DFT results

compound & space group & functional & remark & calculated energy gap [eV] & measured \\
\hline
LiYSc4S8 & R3m & HSE06 & - & 2.81 & - \\
Tl2Pu2Br7 & Cmmm & r2SCAN+U & - & 0.00 & - \\
C$_{10}$H$_{20}$N$_{2}$O$_{2}$ & P-1, #2 & HSE06 & - & 5.93 & - \\
CaZn2Si2O7·H2O & Aea2 & GW (G0W0@r2SCAN) & - & 6.78 & - \\
γ-Y$_{2}$Si$_{2}$O$_{7}$ & - & HSE06 & - & 6.73 & - \\
RbCu$_{2}$VS$_{4}$ & Ama2, #40 & GW (G0W0@r2SCAN) & - & 2.02 & band gap = 1.45 eV (optical measurement) \\
ZnAlPSe & R3m, #160 & GW (G0W0@r2SCAN) & - & 3.31 & - \\
NaPb2AcS4 & I4/mmm & HSE06 & - & 1.34 & - \\
RaSnF4 & P4/nmm & HSE06 & - & 4.45 & - \\
PrMnB$_{4}$ & Pbam, #55 & r2SCAN & 4f levels left out & 0.00 & - \\
NaPbMnO$_{4}$ & Imma, #74 & HSE06 & - & 1.83 & - \\
SrAu$_{2}$Sn$_{2}$ & P4/nmm, #129 & r2SCAN & - & 0.00 & - \\
KGdMnS$_{3}$ & Cmcm, #63 & HSE06 & - & 3.03 & - \\
BeZnSn$_{2}$As$_{4}$ & I-4, #82 & GW (G0W0@r2SCAN) & - & 1.22 & - \\
VO$_{3}$ & C2/m, #12 & HSE06 & - & 2.04 & - \\
BaMg$_{2}$Se$_{3}$ & Immm, #71 & HSE06 & - & 2.43 & - \\
ZrO$_{2}$ & P4/n, #85 & HSE06 & - & 5.02 & ZrO2 (phase not stated): band gap = 5.68 eV \\
K$_{3}$Na$_{3}$CoBr$_{8}$ & R-3m, #166 & HSE06 & - & 4.04 & - \\
Sr$_{4}$CrRe$_{2}$O$_{12}$ & R-3m, #166 & r2SCAN+U & - & 0.00 & - \\
Sr$_{2}$BiCuO$_{6}$ & C2/m, #12 & r2SCAN & - & 0.97 & - \\
RbLuSe4 & P4/nbm & HSE06 & - & 1.13 & - \\
AgCuF$_{4}$ & C2/c, #15 & r2SCAN & - & 0.41 & - \\
Cs3UF7 & Cm & r2SCAN+U & - & 2.10 & - \\
KCdGeP2 & P-1 & HSE06 & - & 1.61 & - \\
RbHgAuSe2 & P2/c & r2SCAN+rVV10 & - & 1.41 & - \\
ScGa$_{2}$AlO$_{6}$ & C2/c, #15 & HSE06 & - & 5.00 & - \\
ScZnAlGe$_{2}$ & P3m1, #156 & HSE06 & - & 0.00 & - \\
C$_{27}$H$_{27}$NO$_{4}$ & P1, #1 & HSE06 & - & 4.88 & - \\
K$_{2}$PtS$_{15}$ & Cc, #9 & HSE06 & - & 2.66 & - \\
ZnGa$_{2}$O$_{4}$ & Imma, #74 & HSE06 & - & 3.37 & - \\
K$_{3}$AcU$_{2}$O$_{9}$ & P-3m1, #164 & HSE06 & - & 3.72 & - \\
Bi3FeMo2O12 & C2/c & HSE06 & - & 3.56 & - \\